cadmium indium aluminum sulfide CdInAlS4 in R3m, No. 160, 2D form, 2-layer slab
functional: LDA
remark: doubtful
ionization energy: 5.32 eV

Al3GaSe4, sheet
functional: r2SCAN+D3(BJ)
remark: doubtful
ionization energy: 5.93 eV

WZ AlAs, (11-20) surface, d_slab = 12.0 Å
functional: PBE0@PBE
ionization energy: 6.17 eV
measured: AlAs (F-43m): ionisation energy 6 eV

In2Al3Sb5 in R3m, (11-20) surface, 8.9 Å film
functional: LDA
ionization energy: 4.94 eV

ordered Cd0.4Zn0.6S in R3m, No. 160, (11-20) surface, d_slab = 5.9 Å
functional: PBEsol+D3(BJ)
ionization energy: 6.16 eV

Li3Cl2I in I4/mmm, No. 139, (100) surface, d_slab = 3.9 Å
functional: PBEsol
ionization energy: 5.44 eV

MgGeO3 in C2/m, No. 12, (100) surface, d_slab = 12.4 Å
functional: r2SCAN
ionization energy: 8.30 eV

Ge2SSe in P21/m, sheet, 4 layers
functional: HSE06@PBE
ionization energy: 5.03 eV
measured: Ge2SSe (alloy, Pnma): ionisation energy 5.6 eV (XPS)

ordered W0.5Mo0.5S2 in Pmma, No. 51, 2D form, 1 ML
functional: PBE0@PBE
ionization energy: 6.39 eV

lithium niobium sulfide LiNbS3 in R3c, No. 161, (11-20) surface, d_slab = 12.6 Å
functional: LDA
ionization energy: 6.18 eV

WMoS2Se2 in Cm, sheet, 2 layers
functional: LDA
remark: doubtful
ionization energy: 5.32 eV

3C-GaP, (110) surface, d_slab = 5.8 Å
functional: HSE06@PBE
ionization energy: 5.85 eV
measured: ionisation energy 6.01 eV ((110) face)